Task: estimate the HSE06 result for the point defect V_Y× in Y₃Ag₃SnSe₈ in R3̄m (calculated in a cell of 30 atoms).
Answer: calculated largest gap near EF 0.331 eV and calculated gap between the highest occupied and lowest unoccupied levels 0.000 eV

Task: estimate the HSE06 result for the point defect I_Se (site 3 of 4) in MgZn₂SSe₂ in Cm (1 out of 8).
Answer: calculated largest gap near EF 2.709 eV and calculated gap between the highest occupied and lowest unoccupied levels 0.000 eV

Q: What does HSE06 give for the point defect Sn_In in In₄PAs₂Sb in I4̄2m (1 out of 16)?
A: The calculated largest gap near EF is 0.228 eV and the calculated gap between the highest occupied and lowest unoccupied levels is 0.000 eV.

Task: estimate the PBEsol result for RuOsTe₄ in P2/m.
Answer: calculated largest gap near EF 0.384 eV and calculated gap between the highest occupied and lowest unoccupied levels 0.384 eV

Q: What does PBEsol give for a 2D sheet of ordered SnS₁.₅Se₀.₅?
A: The calculated largest gap near EF is 1.188 eV and the calculated gap between the highest occupied and lowest unoccupied levels is 1.188 eV.

Task: estimate the CAM-B3LYP result for the point defect Ge_Al (next to 4 As) in Ga₂Al₄As₅Sb in R3 (1 out of 16) (remark: doubtful).
Answer: calculated largest gap near EF 1.971 eV, calculated gap between the highest occupied and lowest unoccupied levels 1.971 eV and net spin magnetisation per cell 1 Bohr magnetons

Q: What does r2SCAN give for Rb₄MnBr₆ in R3̄c?
A: The calculated largest gap near EF is 3.529 eV and the calculated gap between the highest occupied and lowest unoccupied levels is 3.529 eV.

Task: estimate the HISS+SOC result for B20 RuGe in P213.
Answer: calculated largest gap near EF 0.754 eV and calculated gap between the highest occupied and lowest unoccupied levels 0.754 eV
As measured, it has a band gap of 0.15 eV (B20 cubic, ceramic, electrical resistivity).